NbCl4 (C2/m): calculated and measured properties

### Formation energy
| source | value | notes |
|---|---|---|
| r2SCAN+D3(BJ)-ATM | -1.596 eV/atom | calculated |
| PET-MAD-S 1.6+D3(BJ) (machine-learned potential) | -1.596 eV/atom | calculated |
| PBE+D3(BJ) | -1.415 eV/atom | calculated |
| vdW-DF-cx | -1.744 eV/atom | calculated |
| r2SCAN+rVV10 | -1.619 eV/atom | calculated |
| MACE-MPA-0+D3(BJ) (machine-learned potential) | -1.47 eV/atom | calculated |
| rev-vdW-DF2 | -1.477 eV/atom | calculated |
| r2SCAN+D4 | -1.607 eV/atom | calculated |
| r2SCAN+D3(BJ) | -1.577 eV/atom | calculated |
| expt. | -694.5 kJ/mol, or -1.44 eV/atom | formation enthalpy, 298 K |
| expt. | -695 kJ/mol, or -1.441 eV/atom | formation enthalpy, 298 K |

### Volume
| source | value | notes |
|---|---|---|
| r2SCAN+D3(BJ)-ATM | 24.83 Å³/atom | calculated |
| MACE-MPA-0+D3(BJ) (machine-learned potential) | 25.23 Å³/atom | calculated |
| PET-MAD-S 1.6+D3(BJ) (machine-learned potential) | 24.5 Å³/atom | calculated |
| r2SCAN+D3(BJ) | 24.23 Å³/atom | calculated |
| vdW-DF-cx | 23.14 Å³/atom | calculated |
| rev-vdW-DF2 | 24.09 Å³/atom | calculated |
| optB88-vdW | 24.56 Å³/atom | calculated |
| r2SCAN+D4 | 25.04 Å³/atom | calculated |
| PBE+D3(BJ) | 24.39 Å³/atom | calculated |
| r2SCAN+rVV10 | 24.3 Å³/atom | calculated |
| DFT-LDA | 21.26 Å³/atom | calculated |
| expt. | 24.57 Å³/atom | diffraction |

### Density
| source | value | notes |
|---|---|---|
| r2SCAN+rVV10 | 3.21 g/cm³ | calculated |
| r2SCAN+D3(BJ) | 3.217 g/cm³ | calculated |
| r2SCAN+D4 | 3.11 g/cm³ | calculated |
| PBE+D3(BJ) | 3.195 g/cm³ | calculated |
| expt. | 3.2 g/cm³ | monoclinic, 298 K |